Ta2NbCo9 [P4/mmm] (at 15 GPa) was studied in PBE, where its electronic DOS in a window of about ±0.4 eV centered on the Fermi energy equals 0.997 states/eV per atom. GeSiO4 [C2/m] (at 6 GPa) was studied in MACE-MPA-0 (machine-learned potential), where its volume equals 8.7 Å³ per atom. When unstrained SiO2 (P213) is measured, the volume is 15.29 Å³/atom (diffraction). SiO2 [P213] (+1.2% uniaxial strain along [110]) was studied in non-SCC DFTB (tight binding), where its volume equals 13.8 Å³ per atom. Within GW (G0W0@PBE), SnHfO$_4$ [Cmmm] (+1% (001) biaxial strain) is found to have a theoretical direct band gap of 3.822 eV. MnCrTe$_2$ [Imm2] was studied in LDA, where its net magnetization equals 1.87 μB/atom. In the lab, unstrained MgSiP2 (I-42d) shows an electronic permittivity of 7.423 (single crystal, in the basal plane, ellipsometry). chalcopyrite MgSiP$_2$ (ε_[001] = -1.6%, uniaxial) was studied in PBEsol (remark: doubtful), where its average high-frequency dielectric constant equals 8.898 and its directionally averaged long-wavelength refractive index equals 2.983. CdZnS2 [P3m1] (+1% uniaxial strain along [11-20]) was studied in PBE, where its directionally averaged hole effective mass (harmonic mean) equals 0.393 m_0, its energy difference ΔE with respect to the unstrained lattice equals 0.331 meV atom⁻¹ and its uniaxial tensile stress (negative in compression) equals 0.605 GPa. 2H-AuAlO2 [P63/mmc] was studied in PBE (remark: without LO-TO splitting), where its highest Γ-point phonon frequency equals 751 1/cm. TlBiS$_3$ [R3c] (external pressure of 0.5 GPa) was studied in PBEsol, where its unit-cell parameter a equals 6.970 Å, its unit cell dimension c equals 18.18 Å, its crystal density equals 6.636 g/cm3, its nearest-neighbor distance averaged over all atoms equals 2.633 Å and its average distance from the Tl site to its 6 nearest neighbors equals 2.722 Å. Within PET-OMAD-S (machine-learned potential), Mn3Ir [P63/mmc] (+1.6% biaxial strain in the (11-20) plane) is found to have a volume of 11.5 Å³ per atom. Within PET-OMAD-S (machine-learned potential), Rb2MoO4 [Fd-3m] is found to have a minimum optical phonon frequency ω$_{min}$ at the Γ point (imaginary modes negative) of 35.97 1/cm. Within PBE+D3(BJ), MoSTe [R3m] (external pressure of 1 GPa) (remark: without LO-TO splitting) is found to have a highest Γ-point phonon frequency of 417 1/cm. AlB$_2$N$_3$ [Cm] (ε_[001] = +1%, uniaxial) was studied in HSE06@PBE, where its theoretical E$_{gap}$ equals 4.17 eV. A sheet of MoSeTe (-0.75% uniaxial strain in its plane, at right angles to a shortest lattice vector) was studied in PET-OMat-S (machine-learned potential), where its energy difference ΔE with respect to the unstrained lattice equals 0.432 meV atom⁻¹ and its uniaxial stress as force per unit width (positive for tension) equals -0.576 N/m. Within mBJ, Ca2ZrTiO6 [P4/mmm] is found to have a theoretical E$_{gap}$ of 3.44 eV. Within MACE-MPA-0+D3(BJ) (machine-learned potential), ScInGa2O6 [P-3m1] (-3% biaxial strain in the (10-10) plane) is found to have a volume of 11.1 Å³ per atom. Cu2CdZrSe4 [I-42m] was studied in PBE, where its theoretical direct band gap equals 0.842 eV. Within LDA, Ni$_2$Co$_2$SiGe$_3$ [Pm] (ε = -3% along [010], all other strain components zero) is found to have an electronic DOS in a window of about ±0.2 eV centered on the Fermi energy of 0.357 states/eV per atom, an energy difference ΔE with respect to the unstrained lattice of 6.787 meV atom⁻¹ and a uniaxial tensile stress (negative in compression) of -6.320 GPa. Within PBEsol, InGaAl2N4 [Pm] (+2.25% biaxial strain in the (010) plane, other dimensions held) is found to have a nearest-neighbor distance averaged over all atoms of 1.955 Å, a minimum first-shell coordination distance d$_{min}$ of N of 1.893 Å and a longest N–X distance (X = first-shell neighbor) of 2.192 Å. An ultrathin sheet of W$_3$Se$_5$S was studied in HSE03 (remark: doubtful), where its electron affinity equals 3.66 eV. Within r2SCAN, Ti$_2$ZrHfO$_8$ [P422] (ε_[110] = -3%, uniaxial) is found to have a volume of 10.4 Å³ per atom. Al$_4$YN$_5$ [I4/m] was studied in PET-OMAD-S (machine-learned potential), where its C44 equals 135.5 GPa, its VRH Poisson's ratio equals 0.244, its polycrystalline longitudinal elastic wave velocity v$_l$ equals 9.676 km/s, its speed of sound (shear waves, polycrystal) equals 5.627 km/s and its Debye temperature (elastic) equals 871.4 K. Within PBE, Au$_3$Cl$_2$Br [Immm] is found to have a volume of 27.1 Å³ per atom. Within GW (G0W0@PBE), Sn$_2$SSe$_3$ [P3m1] (+2% (0001) biaxial strain) (remark: doubtful) is found to have a theoretical E$_{gap}$ of 0.85 eV. Within PBEsol, InB$_4$Sb$_5$ [R3m] is found to have a formation energy per atom of 0.40 eV per atom. Bi$_2$S$_3$ [R$\bar{3}$m] (-0.75% (0001) biaxial strain) was studied in optB88-vdW, where its energy difference ΔE with respect to the unstrained lattice equals 0.893 meV atom⁻¹ and its ⟨σ$_∥$⟩ (tension positive) equals -0.715 GPa. Within RPBE, MnSnO4 [Cmmm] is found to have a net magnetization of 0.50 μB/atom. Within PBEsol, AlScBN$_3$ [P3m1] is found to have a volume of 10.1 Å³ per atom. Within PBE, LaLi$_3$PAs [P3m1] is found to have an effective mass of electrons of 0.30 m_0. Within PBEsol, Fe$_2$Ni$_2$N [P4/mmm] is found to have a volume of 10.1 Å³ per atom. Measurements on unstrained TiO2 (anatase, I41/amd) find a band gap of 3.2 eV (bulk). Within GW (G0W0@PBE), anatase (TiO$_2$) (+3% (001) biaxial strain) is found to have a theoretical E$_{gap}$ of 3.28 eV. Within PBE, CrTiCa$_2$O$_6$ [P4/mmm] is found to have a crystal density of 4.082 g/cm3, a nearest-neighbor distance averaged over all atoms of 2.061 Å, a unit-cell parameter a of 3.823 Å, a unit cell dimension c of 7.680 Å and an average distance from the Cr site to its 6 nearest neighbors of 1.905 Å.